Calculated properties

formula; symmetry; system; method; result; experimental value
Mg2Pd; Fm-3m; -; DFT (PBE); "ρ 4.08 g/cm³; energy above the convex hull of competing phases 120 meV atom⁻¹; cohesive energy 2.65 eV atom⁻¹; density of states at the Fermi level 0.32 per eV per atom"; -
zinc ferrite; R-3m; -; r2SCAN+U; heat of formation -1.58 eV atom⁻¹; ZnFe2O4 (Fd-3m): formation enthalpy -1188 kJ/mol (298.15 K, assessed experimental thermochemistry)
Na3Pb5; I-42d; no spin; DFT (r2SCAN); average volume per atom 28.9 A^3/atom; -
AlCrO4H2; P-3m1; -; DFT (r2SCAN); theoretical E_g 3.27 eV; -